DFT results

[GGA-PBEsol] InGa6N2Sb5 (R3m, rhombohedral): volume = 24.2 Å^3/atom
[PET-OMat-S (machine-learned potential)] Pt3Pd3Si2 (Pmmm): bulk modulus = 198 GPa
[HSE06@PBE] AlGaO3 (aluminum gallium oxide) (R3c, rhombohedral), under uniaxial strain of +1% in the [0001] direction: calculated minimum direct energy gap = 5.674 eV; vs experiment: AlGaO3 (alloy, R-3c): band gap = 6.45 eV (film, XPS energy-loss onset)
[GGA-PBEsol] LuGa2AlO6 (lutetium gallium aluminum oxide) (Cm, monoclinic): m_e* = 0.32 m_0
[LDA] TiMo2ReS8 (titanium molybdenum rhenium sulfide) (P3m1, trigonal) (remark: doubtful: it includes the strain energy of another functional's geometry): formation energy per atom = -1.16 eV atom⁻¹
[HSE06+D3(BJ)-ATM] ordered Sn0.5Si0.5O2 (I4_1md, tetragonal), keeping the SiGeO4 lattice: calculated minimum direct energy gap = 6.357 eV
[GGA-PBE] Cs2Pb2Br3I3 (Pmm2, orthorhombic): direction-averaged hole mass m_h (harmonic mean) = 0.196 m_0
[GGA-PBEsol] ordered Hf0.25Ti0.75O2 (Cmmm, orthorhombic) (remark: doubtful): m_e* = 1.03 m_0
[GGA-PBE] HfGeSi4N8 (I-4, tetragonal), -4.5% (001) biaxial strain: relative change in the (001) interplanar spacing = 6.577 %
[bond-order (force field)] ordered Cd0.5Zn0.5Te (P3m1, trigonal): volume = 30.7 Å^3/atom
[SevenNet-0 (machine-learned potential)] Y2HfGeO7 (Cm, monoclinic), under uniaxial strain of +0.8% in the [010] direction: E_strained − E_unstrained = 0.180 meV/atom, applied uniaxial stress (σ > 0 for tension) = 0.469 GPa
[PET-OMAD-S (machine-learned potential)] ordered In0.8Ga0.2Sb (Imm2, orthorhombic), under uniaxial strain of -2.4% in the [001] direction: volume = 33.1 Å^3/atom
[PW91] Hf2P (P-62m), +3% biaxial strain in the (0001) plane: near-Fermi-level density of states (DOS, window half-width ≈ 0.2 eV) = 0.895 states/eV per atom
[HSE06@PBE] Ba3PBi (P-6m2): calculated VBM–CBM gap = 0.74 eV
[r2SCAN+rVV10] open-framework Si (Si24), +1.5% (100) biaxial strain: volume = 22.1 Å^3/atom; vs experiment: unstrained Si (Fd-3m): volume = 20.02 Å³/atom (298 K, diffraction)
[GGA-PBEsol] CuAl3 intermetallic (C2/m, monoclinic) (remark: without LO-TO splitting): highest phonon wavenumber at q = 0 (without LO–TO splitting) = 360 cm-1
[PBE+D3(BJ)] Nb2WMoSe8 (niobium tungsten molybdenum selenide) (Imm2, orthorhombic), -3% (010) biaxial strain: a = 3.249 Å, unit-cell parameter b = 25.56 Å, c-axis lattice parameter = 5.627 Å, density = 7.800 g cm⁻³, mean nearest-neighbor separation = 2.544 Å, shortest Nb–X distance (X in the first shell) = 2.563 Å
[GGA-PBEsol] In3AlGa2P6 (indium aluminum gallium phosphide) (P31m, trigonal), +1% (0001) biaxial strain: lowest Γ-point phonon frequency excluding acoustic modes (imaginary reported as negative) = 63.33 cm-1
[GGA-PBEsol] WO3 (tungsten oxide) (Pm-3m, cubic), +1.5% (110) biaxial strain (remark: doubtful): direction-averaged hole mass m_h (harmonic mean) = 1.718 m_0
[r²SCAN] zincblende Si0.5Ge0.5: density = 3.927 g cm⁻³, mean nearest-neighbor separation = 2.400 Å, a = 5.543 Å, minimum nearest-neighbour distance for Si = 2.400 Å
[GGA-PBEsol] Ag2FBr (Amm2, orthorhombic), under 12 GPa: a = 3.834 Å, c-axis lattice parameter = 9.260 Å, density = 8.262 g cm⁻³, mean nearest-neighbor separation = 2.417 Å, shortest F–X distance (X in the first shell) = 2.299 Å, longest F bond length in the first coordination shell = 2.934 Å
[r2SCAN+rVV10] TiMo3S4Se4 (Pmm2), +2% biaxial strain in the (010) plane: volume = 20.2 Å^3/atom
[PET-OMat-S (machine-learned potential)] Nb2Cu (P4/mmm): formation energy per atom = 0.64 eV atom⁻¹
[PBE+D3(BJ)] Sn2S2SeTe (P3m1, trigonal), +1% (0001) biaxial strain: near-Fermi-level density of states (DOS, window half-width ≈ 0.2 eV) = 0.240 states/eV per atom, E_strained − E_unstrained = 1.529 meV/atom, mean biaxial stress (tension positive) = 1.071 GPa